DFT results

Within vdW-DF2, Fe4PrP12 (space group Im-3) (remark: 4f moments left out) is found to have a net magnetization of 0.00 μB/atom. alpha-Bi2O3 (space group P21/c) (on the r2SCAN structure) was studied in G0W0 and the Wannier-Mott model, for the lowest exciton, which may be dark or indirect (remark: estimated for the indirect exciton, with the direct one at 3.58 eV, and with the binding by the Wannier–Mott model), where its theoretical Eg,opt equals 3.41 eV. Measurements on it find a band gap of 2.9 eV. Within r²SCAN+U, FeNaO2 (space group Pna2_1) is found to have a spin magnetic moment of Fe of 3.70 μB. When FeNaO2 (Pna21) is measured, the ordered moment is 4.2 μB (β, for Fe, 290 K). Within DFT (r2SCAN), H3PO4 (space group P2_1/c) is found to have a lattice parameter a of 5.761 angstrom, a lattice constant b of 4.787 angstrom, a lattice constant c of 11.660 angstrom and a beta of 95.75 °. Within HSE06+D3, AlN is found to have a theoretical minimum direct band gap of 5.83 eV. Measurements on it find a band gap of 6.28 eV (hexagonal, 0 K). hexagonal perovskite Ta4Ba5O15 was studied in hybrid DFT (HSE06), where its volume equals 14.3 Å³/atom. Measurements on it find a volume of 14.23 Å³/atom (diffraction). Within r²SCAN0, HgCr2S4 (space group Fd-3m) is found to have a theoretical electronic band gap of 1.95 eV. When it is measured, the optical gap is 1.4 eV (spinel, 298 K). Within revPBE+D3, rock-salt MnO (remark: D3 may have made this false) is found to have a spin magnetic moment of Mn of 4.08 μB. In experiments on it, the ordered moment is 4.61 μB (for Mn, at 2 K, by neutron diffraction, on a powder). AlB2-type YB2 (space group P6/mmm) was studied in DFT (r2SCAN), where its cohesive energy per atom equals 6.13 eV per atom. Within vdW-DF2, K2Mn(SO4)2·2H2O (space group P-1) (remark: in its own antiferromagnetic order) is found to have a net magnetization of 0.00 μB/atom. V (space group Im-3m) was studied in hybrid DFT (HSE06), where its volume equals 13.3 Å³/atom. Measurements on it find a volume of 13.86 Å³/atom (diffraction). fluorite-type SrCl2 was studied in RPBE (remark: of the electrons alone, at long wavelengths), where its optical refractive index equals 1.66 and its birefringence Δn equals 0.000. As measured, it has a refractive index of 1.65 (at 589 nm). Within MACE-MPA-0 (a learned potential that was trained on PBE), at its own relaxed structure and not DFT's, SnTiRh2 (space group I4/mmm) is found to have a volume of 15.7 Å³/atom. OsGe2 (space group C2/m) was studied in DFT (LDA), where its lattice parameter a equals 8.933 angstrom, its lattice constant b equals 3.073 angstrom, its lattice constant c equals 7.618 angstrom and its beta equals 119.15 °. Within PBE0, CdCl2-type NiI2 (space group R-3m) is found to have a ΔHf of -0.64 eV per atom. As measured, NiI2 (R-3m) has a formation enthalpy of -96.65 kJ/mol (298 K). Within r²SCAN+D3, B2 PtSc is found to have a volume of 17.4 Å³/atom. Measurements on it find a volume of 17.48 Å³/atom (diffraction). Within DFT-PBE, NaCl-type KI is found to have an elastic stiffness coefficient c33 of 24.2 GPa, an elastic stiffness coefficient c44 of 3.8 GPa and an elastic stiffness coefficient c66 of 3.8 GPa. When it is measured, the C44 is 3.8 GPa (single crystal, 298 K). LuSi (space group Cmcm) was studied in SCAN, where its lattice parameter a equals 4.121 angstrom, its lattice constant b equals 10.187 angstrom and its lattice constant c equals 3.725 angstrom. Experimentally, it has a = 4.15, c = 3.75 Å (on the paper's own axes). AlB2-type NbB2 was studied in B3LYP, where its ΔHf equals -0.65 eV per atom. Experiment gives it a formation enthalpy of -59 kcal/mol, or -0.853 eV/atom (298 K). Within r²SCANh, Ba3Cr2O8 (space group R-3m) is found to have a theoretical electronic band gap of 1.43 eV. antiferroelectric orthorhombic HfPbO3 was studied in DFT-PBE, where its static εr equals 106.0. Measurements on it find a static permittivity of 90 (powder). Heusler SnTiCo2 (space group Fm-3m) was studied in PBE0, where its volume equals 14.1 Å³/atom. Experiment gives SnTiCo2 (Fm-3m) a volume of 14.02 Å³/atom (diffraction). Ti3AlC2 (space group P63/mmc) was studied in DFT (LDA), where its G (polycrystalline average) equals 139 GPa, its orientation-averaged Young's modulus equals 330 GPa, its ν_iso equals 0.189, its elastic stiffness coefficient c11 equals 390 GPa, its elastic stiffness coefficient c12 equals 86.6 GPa and its elastic stiffness coefficient c13 equals 80.5 GPa. In the lab, Ti3AlC2 (P63/mmc) shows a shear modulus of 124 GPa (295 K, pulse-echo ultrasound), a Young's modulus of 289 GPa (MAX phase) and a Poisson's ratio of 0.2 (295 K, pulse-echo ultrasound). YSi2 (space group P6/mmm) was studied in revTPSS, where its volume equals 18.7 Å³/atom. Experiment gives YSi2 (P6/mmm) a volume of 17.53 Å³/atom (diffraction).